Calculated properties

## antimony thiophosphate in P$\bar{1}$
r²SCAN+rVV10 results
volume per atom: 25.6 Å^3/atom
experiment: volume 25.58 Å³/atom (293 K, diffraction)

## LiAcBi in P4/nmm
r²SCAN+rVV10 results
volume per atom: 29.6 Å^3/atom

## Mn$_{13}$Ge$_2$ in C2/m
DFT-r2SCAN results
volume per atom: 14.3 Å^3/atom

## SrCo$_2$O$_4$ in Pmmn
DFT-r2SCAN results
volume per atom: 11.4 Å^3/atom

## Al$_7$SbTe$_{16}$O$_{44}$ in P1
r²SCANh results
volume per atom: 14.5 Å^3/atom

## Pd$_6$BiSb in Pmma
DFT-r2SCAN results
volume per atom: 16.7 Å^3/atom

## URuGa in P$\bar{6}$2m
DFT-r2SCAN results
volume per atom: 18.3 Å^3/atom

## Ga in Fm-3m
DFT-r2SCAN results
volume per atom: 17.8 Å^3/atom
experiment: Ga (Cmcm): volume 18.63 Å³/atom (220 K, diffraction)

## HfRhSn in P$\bar{6}$2m
DFT-r2SCAN results
volume per atom: 18.6 Å^3/atom

## CsDyHgTe$_3$ in Cmcm
HSE06+D3 results
volume per atom: 34.4 Å^3/atom

## Zr$_5$RuSb$_2$ in I4/mcm
DFT-r2SCAN results
volume per atom: 21.7 Å^3/atom

## AgAsO3 in P-1
r²SCAN+rVV10 results
volume per atom: 14.0 Å^3/atom
experiment: AgAsO3 (Pca21): volume 13.57 Å³/atom (diffraction)

## Sr2CoSi2O7 in P-421m
r²SCAN+U results
volume per atom: 13.9 Å^3/atom

## SrAg$_6$Si$_2$ in P4/mmm
DFT-r2SCAN results
volume per atom: 19.0 Å^3/atom

## Co$_8$Ni$_{23}$Os in P4/mmm
DFT-r2SCAN results
volume per atom: 10.8 Å^3/atom

## ordered Hf$_{0.8}$Zr$_{0.2}$C in I4/m
DFT-r2SCAN results
volume per atom: 12.6 Å^3/atom

## Nb$_3$Sb$_2$Te$_5$ in I$\bar{4}$3m
DFT-r2SCAN results
volume per atom: 24.2 Å^3/atom

## MnTi$_7$F$_{24}$ in P$\bar{1}$
r²SCAN+U results
volume per atom: 14.1 Å^3/atom

## LiMg$_{32}$Pt$_{16}$Sn$_{15}$ in Fmm2
DFT-r2SCAN results
volume per atom: 19.4 Å^3/atom

## Cs$_3$PrO$_3$ in C2/m
r²SCAN0 results
volume per atom: 28.4 Å^3/atom

## MgHfIn$_2$ in P4/mmm
DFT-r2SCAN results
volume per atom: 21.1 Å^3/atom

## ZnGeTeO$_6$ in P312
r²SCAN+rVV10 results
volume per atom: 10.7 Å^3/atom

## Ti6ZnSb in P-6m2
DFT-PBEsol results
volume per atom: 16.4 Å^3/atom

## CeRuAl in Pnma
DFT-r2SCAN results
volume per atom: 19.4 Å^3/atom